Calculated properties

Cd4SSeTe2 in P-42m, +2.25% shear strain between [001] and [100] by PET-OMAD-S+D3(BJ) (machine-learned potential) -> lowest optical phonon at the zone centre (negative if imaginary) 28.37 cm⁻¹
1T-TaS₂, +3.6% [112̄0] uniaxial strain by rVV10 -> lowest optical phonon at the zone centre (negative if imaginary) 192.5 cm⁻¹
In3AlSbP3 in Pmm2, on the lattice of In3AlAsP3 by MACE-MPA-0 (machine-learned potential) (remark: without LO-TO splitting) -> highest zone-center phonon frequency 418 cm⁻¹
FeV₃Nb₂ in R3̄m, (0001)-plane biaxial strain: -3% by r2SCAN (remark: without LO-TO splitting) -> highest zone-center phonon frequency 421 cm⁻¹
MnEuSbF in Pmmn by HSE06 -> calculated smallest direct gap 1.214 eV, largest spin moment on one atom 6.705 μB
AlInBa in I4/mmm by HSE06 -> elastic constant C33 45.27 GPa, elastic constant C44 18.48 GPa, Poisson's ratio (Hill average) 0.206, longitudinal speed of sound in a polycrystal 3.240 km/s, transverse speed of sound in a polycrystal 1.971 km/s, elastic Debye temperature 204.6 K
SrSc3Zn2 in P4/mmm by PET-OMAD-S (machine-learned potential) -> volume 23.1 Å³ per atom
AgSn2Bi3 in Cc by HSE06 -> density of states within about 0.4 eV of the Fermi level 0.130 states/eV per atom
GaIn₂Ag₃Te₆ in C2 by PBEsol -> volume 31.9 Å³ per atom
γ-Mg₂SiO₄, (001)-plane biaxial strain: -1.2% by optPBE-vdW -> volume 9.5 Å³ per atom [expt.: unstrained Mg2SiO4 (Fd-3m): volume = 9.36 Å³/atom (diffraction)]
Mg2Zn3O5 in I4/mmm, +2% biaxial strain in the (001) plane by PBEsol -> lowest optical phonon at the zone centre (negative if imaginary) 97.20 cm⁻¹, mean lattice thermal conductivity at 300 K 8.703 W/(m K), lattice thermal conductivity across the c axis at 300 K 8.934 W/(m K), mean lattice thermal conductivity at 300 K with a single isotope of each element 8.777 W/(m K)
Ti2Pt2Ni2InAl in P-4m2, +1% uniaxial strain along [001], other dimensions held by r2SCAN -> mean distance to the nearest neighbour 2.630 Å, shortest distance from Al to its first shell of neighbours 2.574 Å, longest distance from Al to its first shell of neighbours 2.601 Å
ZnHg₂Mg₂S₅ in R3m by r2SCAN -> formation energy -0.93 eV per atom
Al₂BaTe₄ in Cccm by HSE06 -> volume 36.0 Å³ per atom [expt.: Al2BaTe4 (P4/nbm): volume = 34.77 Å³/atom (diffraction)]
Mo₂TiCN₂ in I4mm by PET-OMAD-S (machine-learned potential) -> volume 10.0 Å³ per atom
MoBr₃ in R3̄c by r2SCAN (remark: not the ground state; doubtful: two programs disagree under PBEsol) -> largest spin moment on one atom 2.443 μB
cubic Cs2NaAlF6 in Fm-3m, +2% biaxial strain in the (001) plane, other dimensions held by PBEsol -> energy relative to the unstrained cell 3.244 meV/atom, mean in-plane stress, positive in tension 1.551 GPa
Al₄AsSb₃ in P4̄m2, +2% [100] uniaxial strain by r2SCAN -> calculated band gap 1.13 eV
Cu₄SrP₂ in R3̄m by HISS -> density of states within about 0.2 eV of the Fermi level 0.069 states/eV per atom
ZnCdMg₂Te₄ in P4̄m2 by vdW-DF-cx -> calculated band gap 1.43 eV
AlMn₂Ge in I4mm, in the unit cell of Mn₂GaGe by r2SCAN (remark: doubtful: the cells may be in different spin or electronic states, so their differences needn't come from the stated change; without LO-TO splitting) -> highest zone-center phonon frequency 364 cm⁻¹
InKRb₂Br₄ in P2/m, -1% [001] uniaxial strain by r2SCAN -> longest distance from In to its first shell of neighbours 3.351 Å, mean transverse strain 0.377 %
B₃N₂As in I4̄m2, +2.25% [110] uniaxial strain by r2SCAN -> energy relative to the unstrained cell 5.842 meV/atom, uniaxial stress, positive in tension 10.51 GPa
BiY₂O₂ in I4/mmm, +3% [100] uniaxial strain by PET-OMat-S (machine-learned potential) -> lowest optical phonon at the zone centre (negative if imaginary) 56.80 cm⁻¹
L12-ordered CoNi₃ by RPA@PBEsol (remark: doubtful: it includes the strain energy of another functional's geometry) -> formation energy 0.00 eV per atom
NbTe2Br2 in P-1, +4.5% biaxial strain in the (001) plane, other dimensions held by rVV10 -> energy relative to the unstrained cell 32.56 meV/atom, mean in-plane stress, positive in tension 3.446 GPa
MgBeGe2P4 in I-4, -1.2% biaxial strain in the (001) plane by PBEsol (remark: doubtful) -> static dielectric constant 12.5
CuSiAsTe in R3m by TM -> formation energy 0.08 eV per atom
CoHf₃ in P4/mmm by r2SCAN -> density of states within about 0.2 eV of the Fermi level 1.073 states/eV per atom, mean Fermi velocity 3.033 10⁵ m/s
AgCuSn4 in P4/mmm by PBEsol -> bulk modulus 69 GPa
TlMgGaCl6 in P312 by PET-OMat-S (machine-learned potential) -> bulk modulus 20 GPa
Al₄GaInP₆ in P3m1, -3% (0001) biaxial strain, out-of-plane dimension fixed by PBEsol -> static dielectric constant 11.0